formula; space group; case; theory; remark; valence band maximum below the vacuum level [eV]; experiment
ordered GaP0.5Sb0.5(11-20) surface; R3m; 6.2 Å thin film; r2SCAN+D3(BJ)-ATM; -; 5.12; -
tin disulfide (SnS2); Fd-3m; (001) face, 10.6 Å thin film; HSE06@PBE; -; 6.65; SnS2 (2H polytype, hexagonal layered, P-3m1): ionisation energy 6.44 eV (single crystal, (001) face, 300 K, XPS valence band and secondary electron cut-off)
CuInO2; R3m; (11-20) surface, 3.5 Å film; DFT-PBE; -; 5.18; -
tin monosulfide (SnS); Pnma; (110) face, 3.8 Å thin film; DFT (LDA); -; 5.34; SnS (Pnma): ionisation energy 4.71 eV (single crystal, 300 K, XPS)
SeTeW; R3m; two-dimensional crystal, 2-layer stack; PBE+D3(BJ); doubtful; 5.24; -
Pb5S3SeTe(11-20) surface; R3m; 8.6 Å thin film; DFT (r2SCAN); -; 4.81; -
α-cristobalite SiO2; P41212; (001) surface, 5.3 Å film; HSE06@PBE; -; 9.36; SiO2 (amorphous): ionisation energy 9.4 eV
delta-gallium selenide; -; two-dimensional crystal, 2-layer stack; PBE+D4; -; 5.44; GaSe (phase not stated): ionisation energy 5.4 eV